DFT results

trigonal potassium yttrium sulfate (space group P-3m1, #164) by DFT-r2SCAN => mean atomic volume 16.1 Å³ per atom
monoclinic lanthanum metaborate (space group C2/c, #15), non-spin-polarized by DFT-PBE => mean atomic volume 10.8 Å³ per atom [experiment: LaB3O6 (C2/c): volume 10.53 Å³/atom (diffraction)]
monoclinic Eu2Zn2As3 (space group C2/m, #12) by DFT-PBE => mean atomic volume 23.0 Å³ per atom [experiment: volume 23.24 Å³/atom (173 K, diffraction)]
rhombohedral AuScS2 (space group R-3m, #166) by DFT-PBE => mean atomic volume 23.2 Å³ per atom
monoclinic Ir2Os3ReO12 (space group P2/m, #10) by DFT-PBEsol => mean atomic volume 10.6 Å³ per atom
cubic BaBeSiO4 (space group P2_13, #198) by DFT-r2SCAN => mean atomic volume 13.7 Å³ per atom
tetragonal LiInSiTe4 (space group I-4, #82) by DFT-r2SCAN => mean atomic volume 34.3 Å³ per atom
tetragonal NaMo4O6 (space group P4/mbm, #127) by DFT-r2SCAN => mean atomic volume 11.8 Å³ per atom
hexagonal PaNiP (space group P6_3/mmc, #194) by DFT-r2SCAN => mean atomic volume 16.7 Å³ per atom
NaNdVO4 (space group P-421m) by r²SCAN+U => mean atomic volume 12.5 Å³ per atom
triclinic Be6B2O9 (space group P1, #1) by DFT-r2SCAN => mean atomic volume 6.9 Å³ per atom
triclinic NaFe2O4 (space group P-1, #2) by DFT-r2SCAN => mean atomic volume 11.8 Å³ per atom
orthorhombic Na2SiSe3 (space group Ama2, #40) by DFT-r2SCAN => mean atomic volume 26.0 Å³ per atom
HgTa2O6 (space group P-31m) by DFT-HSE06 => mean atomic volume 13.2 Å³ per atom
monoclinic Sr2HfTiO6 (space group C2/m, #12) by r²SCANh => mean atomic volume 12.7 Å³ per atom
orthorhombic Ca2Au4CdSn (space group Amm2, #38) by DFT-r2SCAN => mean atomic volume 22.4 Å³ per atom
hexagonal Cr2CF2 (space group P6_3mc, #186) by r²SCAN+rVV10 => mean atomic volume 10.6 Å³ per atom
FeO (space group Ama2) by r²SCAN+U => mean atomic volume 11.8 Å³ per atom [experiment: FeO (R-3m): volume 10.04 Å³/atom (12 K, diffraction)]
K2NaAlAs2O6 (space group P-3m1) by DFT-r2SCAN => mean atomic volume 13.7 Å³ per atom
tetragonal Na2ZnSiTe4 (space group I-4, #82) by HSEsol => mean atomic volume 32.0 Å³ per atom
hexagonal Hf3Co3Ga3H2 (space group P-62m, #189) by DFT-r2SCAN => mean atomic volume 12.7 Å³ per atom
TaMnP (space group P-62m) by DFT-r2SCAN => mean atomic volume 13.3 Å³ per atom
cubic lead diiodide (space group Fd-3m, #227) by DFT-PBE => mean atomic volume 48.5 Å³ per atom [experiment: PbI2 (R-3m): volume 41.84 Å³/atom (diffraction)]
orthorhombic VAsO4 (space group Cmcm, #63) by r²SCAN+U => mean atomic volume 11.6 Å³ per atom
Sc2Os5B4 (space group Pbam) by DFT-r2SCAN => mean atomic volume 11.8 Å³ per atom
triclinic Li5HF6 (space group P1, #1) by DFT-HSE06 => mean atomic volume 8.5 Å³ per atom
orthorhombic BaIn (space group Cmcm, #63) by DFT-r2SCAN => mean atomic volume 36.5 Å³ per atom
monoclinic Ta2Te3 (space group C2/m, #12), non-spin-polarized by r²SCAN+rVV10 => mean atomic volume 26.5 Å³ per atom [experiment: Ta2Te3 (C2/m): volume 25.83 Å³/atom (diffraction)]
monoclinic EuPdGe (space group P2_1/c, #14) by DFT-r2SCAN => mean atomic volume 21.9 Å³ per atom [experiment: volume 22.18 Å³/atom (diffraction)]
orthorhombic Eu2RhIr (space group Amm2, #38) by DFT-PBE => mean atomic volume 25.4 Å³ per atom
L12 ScIr3 (space group Pm-3m, #221) by DFT-r2SCAN => mean atomic volume 15.0 Å³ per atom
triclinic LiSi2BO6 (space group P1, #1) by DFT-r2SCAN => mean atomic volume 10.6 Å³ per atom [experiment: LiSi2BO6 (P21): volume 11.12 Å³/atom (diffraction)]